{"formula": "body-centered cubic sodium", "xc": "PET-MAD-S 1.6 (machine-learned potential)", "volume [Å³ per atom]": 37.6, "experiment": "volume = 37.98 Å³/atom (78 K, diffraction)"}